How well do first-principles methods describe UCo3B2 (P6/mmm)?

Volume: calculated: GGA-PBE 10.74 Å³/atom; r²SCAN 10.65 Å³/atom | experiment: 10.89 Å³/atom (diffraction)
Debye temperature: calculated: r²SCAN 520 K | experiment: 345 K (calorimetric, T^3 term of low-temperature specific heat)